Simulation summary

- monoclinic sodium beryllium phosphate (NaBePO4) (space group Pc): r2SCAN+rVV10 volume 12.4 Å³ per atom [lab value: NaBePO4 (P21/c): volume = 10.74 Å³/atom (diffraction)]
- Rb$_2$N$_3$Cl (space group I4/mmm, tetragonal): r2SCAN net magnetic moment 0.00 μB per atom
- Li2B4O7 (space group I41cd): PBEsol net magnetic moment 0.00 μB per atom
- arsenic dioxide (AsO$_2$) (space group Pnma, orthorhombic): DD-r2SCANH with spin-orbit coupling computed band gap 7.28 eV
- MgNa$_2$F$_4$ (space group Pbam, orthorhombic): r2SCAN static dielectric constant 5.6
- CsLi2AcF6 (space group Fm-3m): r2SCAN electronic permittivity 2.65, lowest optical vibration at Γ -154 cm⁻¹, highest vibration at Γ, with the longitudinal shift 492 cm⁻¹
- rubidium bromate (RbBrO$_3$) (space group R3m, rhombohedral): HSE06 computed least direct gap 5.41 eV
- Cs$_2$Ge$_2$Br$_3$Cl$_3$ (space group P1, triclinic): r2SCAN formation energy -1.36 eV per atom
- NbNaSe$_2$ (space group P6$_3$/mmc, hexagonal): HSE06 formation energy -1.17 eV per atom
- Ti$_2$MgCN$_2$ (space group Immm, orthorhombic): r2SCAN bulk modulus 230 GPa
- CsMgTaO4 (space group Pna21): r2SCAN, of the electrons alone, at long wavelengths refractive index 1.617, birefringence 0.011
- Cu$_4$SrBaO$_4$ (space group I$\bar{4}$m2, tetragonal): r2SCAN with independent particles and HSE06's gap, where absorption reaches 1 per μm (remark: by direct transitions alone, 0.19 eV above the indirect gap) photon energy at which absorption reaches 1 per μm 3.03 eV
- K3H (space group Cmcm): r2SCAN+rVV10 formation energy -0.11 eV per atom
- V$_3$CP (space group Cmcm, orthorhombic): r2SCAN density 5.81 g/cm³, energy above competing phases 11 meV/atom, cohesive energy 5.80 eV/atom, states at Fermi level 0.69 per eV per atom
- cerium disulfide (CeS$_2$) (space group Fm$\bar{3}$m, cubic): r2SCAN, at 300 K with vibrations volume at 300 K with vibrations by r2SCAN 23.79 Å³ per atom [lab value: CeS2 (Pnma): volume = 22.42 Å³/atom (diffraction)]
- LaTh3 (space group Pm-3m): PBEsol, Reuss's bound at 300 K Reuss bulk modulus at 300 K by PBEsol 47.9 GPa